DFT results

| Crystal | Symmetry | System | measured | Functional | Remark | Result |
|---|---|---|---|---|---|---|
| PtNi$_{3}$Si$_{4}$ | Pm | +3.38% shear, axes [100] and [010] | - | PBE | - | mean nearest-neighbor separation 2.317 Å; minimum distance from Ni to its nearest neighbors 2.262 Å; distance from Ni to its farthest first-shell neighbor 2.806 Å |
| Sc$_{2}$AlN$_{3}$ | C2/c | - | - | LDA | doubtful: it includes the strain energy of another functional's geometry | formation energy per atom -2.01 eV atom⁻¹ |
| wurtzite indium phosphide | - | - | InP (F-43m): Poisson's ratio 0.36, microindentation hardness 540 kgf/mm², transverse speed of sound 3.08 km/s; InP (zincblende, F-43m): longitudinal speed of sound 5.13 km/s (300 K) | r²SCAN | - | elastic stiffness c33 135.7 GPa; elastic stiffness c44 28.60 GPa; ν (Hill average) 0.283; empirically estimated Vickers hardness 5.202 GPa; polycrystalline P-wave velocity 4.920 km s⁻¹; isotropic aggregate V$_{S}$ 2.706 km s⁻¹ |
| BaZrS$_{3}$ (barium zirconium sulfide) | P6$_{3}$/mmc | - | BaZrS3 (Pnma): band gap 1.94 eV (powder) | r2SCAN+D3(BJ)-ATM | doubtful: so small a gap may close between the k-points | calculated band-gap energy 0.03 eV |